DFT results

Within r2SCAN, a Va(N)^{0} center in CaZr20Nb6N27 (Fm-3m, No. 225) is found to have a change in total supercell magnetisation on introducing a vacancy of 0.00 Bohr magnetons.

Within r2SCAN+rVV10, BaCu2SnSe4 (Ama2) is found to have a modulus of elasticity in shear of 23 GPa and a Young's modulus of 58 GPa.

disilicon carbide (I-42d, No. 122) was studied in HSE06, where its calculated Eg equals 1.43 eV.

Ba3Si2O5Br4 (P42_12, No. 90) was studied in an estimate of Ce³⁺'s light (PBEsol ΔSCF and a learned potential's force constants) (remark: in a strongly distorted host), where its Ce(III) luminescence Stokes shift (est.) equals 0.18 eV and its estimated FWHM of each of the two Ce³⁺ emission bands at room temperature equals 161 meV.

CsNa2P11 (R32, No. 155) was studied in r2SCAN, where its V/N equals 27.4 A^3/atom.

BaZrBi (I4/mmm, No. 139) (face: (0 0 1)) was studied in r2SCAN+rVV10, with faces that a learned potential relaxed and DFT didn't, where its energy of formation of a 5 nm nanocrystal based on surface slabs optimised with an ML potential instead of DFT equals -0.469 eV per atom.

Within r2SCAN+rVV10, the (110) surface of CsK2Sb (Fm-3m) is found to have an E_vac − E_VBM (semilocal DFT) of 3.02 eV and an EA (semi-local DFT) of 1.26 eV. As measured, CsK2Sb (Fm-3m) has an ionisation energy of 1.93 eV (film, photoemission spectral response). As measured, CsK2Sb (cubic, Fm-3m) has an electron affinity of 1.1 eV (p-type).

Within r2SCAN, the (10-11) surface of Mo2PtN (P63/mmc) is found to have a work function of 4.62 eV.

Within r2SCAN, Y2Al25N27 (F222, No. 22) is found to have a magnetic moment of 0.00 μB per atom.

Within r2SCAN, the (210) surface of In3AlP4 (P-43m) is found to have a surface energy γ of 1.04 J m⁻².

Co5Zn2GaSi2 (P4mm, No. 99) was studied in r2SCAN, where its incompressibility equals 195 GPa.

Within PBEsol, the (100) surface of BaPa2P4 (I-42d) (remark: perhaps lowered by a distortion) is found to have a surface energy γ of 0.98 J m⁻².